First-principles data

Within HSE06 hybrid DFT, Fe₃CoPd₂Ni₆ in P4mm, #99 ((110) plane strained biaxially by +1.5%, remaining dimensions unchanged) is found to have a density of states within about 0.4 eV of the Fermi level of 0.289 states/eV per atom, a spin polarisation near the Fermi level of -27.59 % and a largest spin moment on one atom of 3.584 μB.
YAgSe2 in C2/m (+1.5% biaxial strain in the (100) plane) was studied in HSE06 hybrid DFT, where its theoretical band gap equals 2.71 eV.
La₂ScAlO₆ in I4/m, #87 was studied in r2SCAN meta-GGA, where its volume equals 12.0 Å³ per atom.
Within PET-OMat-S (machine-learned potential), Fe7Al in Fm-3m is found to have a lowest optical phonon at the zone centre (negative if imaginary) of 130.4 cm⁻¹.
Within DFT (PBEsol), W₂MoGa₂ in P4/mbm, #127 is found to have a density of states within about 0.2 eV of the Fermi level of 0.691 states/eV per atom.
Within r2SCAN+D3(BJ), Ti₃Se₅Te in R3, #146 is found to have a formation energy of -1.22 eV per atom.
Nb₂Mo₂S₇Se in P3m1, #156 was studied in r2SCAN+D3(BJ), where its formation energy equals -1.10 eV per atom.
BaMnAl₆ in P4/mmm, #123 was studied in MACE-MPA-0 (machine-learned potential), where its formation energy equals -0.14 eV per atom.
Within HSE06 hybrid DFT, ScFeC₂ in Amm2, #38 is found to have a magnetic moment of 0.44 μB per atom.
Within r2SCAN meta-GGA, Ti₄AuZn₃ in P4/mmm, #123 is found to have a density of 7.778 g/cm³, a mean distance to the nearest neighbour of 2.754 Å, a lattice constant a of 2.877 Å, a lattice constant c of 15.08 Å and a mean distance from the Zn site to its 12 nearest neighbours of 2.789 Å.
PdNb₂S₆ in C2/m, #12 (uniaxial strain ∥ [010]: -1%) was studied in r2SCAN+D3(BJ), where its volume equals 19.2 Å³ per atom.
PbMg₂Cl₆ in P3̄1m, #162 ([11̄00]–[112̄0] shear strain: +3.38%) was studied in HSE06 hybrid DFT, where its theoretical band gap equals 5.22 eV.
Pb₂NbIrO₆ in Fm3̄m, #225 was studied in DFT (PBEsol), where its formation energy equals -1.57 eV per atom.
Measurements on CdS (F-43m) find a volume of 24.81 Å³/atom (diffraction). Within HSE06 hybrid DFT, CdS in R3m, #160 is found to have a volume of 25.5 Å³ per atom.
B20 PtAl in P2₁3, #198 was studied in vdW-DF3-opt1, where its density of states within about 0.2 eV of the Fermi level equals 0.213 states/eV per atom.
Ba4Pd in Fdd2 was studied in r2SCAN meta-GGA, where its density of states within about 0.2 eV of the Fermi level equals 0.823 states/eV per atom.